DFT results

Zn₃MgCsP₃ (space group Pmm2) by DFT (r2SCAN) => volume per atom 22.3 Å^3/atom
SnGeSi₄ (space group P3m1), at 4 GPa by PET-OMat-S (machine-learned potential) => volume per atom 22.1 Å^3/atom
Li2PdIn (space group F-43m) by DFT (r2SCAN) => volume per atom 16.1 Å^3/atom
Al₃GaN₃As (space group P3m1), (0001)-plane biaxial strain: -0.8% by PET-OMAD-S (machine-learned potential) => volume per atom 13.0 Å^3/atom
AlPd₂Pt (space group P4/mmm) by hybrid DFT (HSE06) => volume per atom 14.5 Å^3/atom
MgCaPH (space group R3̄m) by HSE03 => volume per atom 18.6 Å^3/atom
α-V2O5 (space group Pmmn), +1.5% biaxial strain in the (100) plane by MS1 => volume per atom 13.2 Å^3/atom; vs experiment: unstrained V2O5 (Pmmn): volume = 12.65 Å³/atom (diffraction)
Ni₂NbSi₂ (space group I4/mmm) by DFT (r2SCAN) => volume per atom 12.8 Å^3/atom
La₂Te₃ (space group R3̄c) by r2SCAN+D3(BJ) => volume per atom 41.0 Å^3/atom
HgZn₂CdSe₃Te (space group Cm) by r2SCANh => volume per atom 27.2 Å^3/atom
CdZn₂S₂Se (space group Cmc2₁) by PET-OMAD-S (machine-learned potential) => volume per atom 21.9 Å^3/atom
half-Heusler PtMgSb by HISS => volume per atom 20.5 Å^3/atom
GaInSTe (space group P3m1) by r2SCAN+D3(BJ) => volume per atom 28.3 Å^3/atom
SrCdAsI (space group R-3m), +2% biaxial strain in the (0001) plane by DFT (LDA) => volume per atom 31.1 Å^3/atom
CuPt4Al5 (space group P4/m) by PET-MAD-S 1.6 (machine-learned potential) (remark: doubtful: it relaxed to a cell whose proportions differ from the given one's by over 8%) => volume per atom 14.2 Å^3/atom
AuNiSn (space group P4/nmm) by MACE-MPA-0 (machine-learned potential) => volume per atom 17.8 Å^3/atom
GaPt₂Al₄Ge (space group P6̄m2) by DFT (r2SCAN) => volume per atom 16.4 Å^3/atom
AlTlCu₂S₄ (space group I4̄2m) by DFT (LDA) => volume per atom 19.5 Å^3/atom
Hg₂Cd₂BeSe₅ (space group I4̄m2) by r2SCAN+SOC => volume per atom 26.4 Å^3/atom
NaScSSe (space group P3m1) by DFT-PBEsol => volume per atom 23.3 Å^3/atom
Pb2Cd2S3Te (space group Cm) by PET-MAD-S 1.6 (machine-learned potential) => volume per atom 26.1 Å^3/atom
alpha-Ti by PET-OMat-S (machine-learned potential) => volume per atom 17.3 Å^3/atom; vs experiment: volume = 17.66 Å³/atom (diffraction)
Cd₂BaP₂ (space group P3̄m1) by PET-MAD-S 1.6+D3(BJ) (machine-learned potential) => volume per atom 25.2 Å^3/atom
ordered SiS₁.₅Se₀.₅ (space group P1) by rVV10 (remark: doubtful: it relaxed to a cell whose proportions differ from the given one's by over 8%) => volume per atom 25.4 Å^3/atom
Pd₂CaP₂ (space group P4/mmm) by DFT (r2SCAN) => volume per atom 16.9 Å^3/atom
CsRb2AsF6 (space group R3) by hybrid DFT (HSE06) => volume per atom 21.5 Å^3/atom
Zr₂CO (space group R3̄m) by MS0 => volume per atom 12.7 Å^3/atom
CdSn2Se2Te (space group P3m1), -1.5% biaxial strain in the (0001) plane by hybrid DFT (HSE06) => volume per atom 27.4 Å^3/atom
cubic Ca2Sn (space group Fm-3m) by PET-OMat-S (machine-learned potential) => volume per atom 36.1 Å^3/atom
In4GaAl3P8 (space group I-4m2) by DFT (r2SCAN) => volume per atom 22.9 Å^3/atom
Sn₄Si₃C (space group P3m1), (0001)-plane biaxial strain: +1.5% by MACE-MPA-0 (machine-learned potential) => volume per atom 25.2 Å^3/atom
PtNiLa₂Si₂ (space group Pc) by SCAN+rVV10 => volume per atom 20.9 Å^3/atom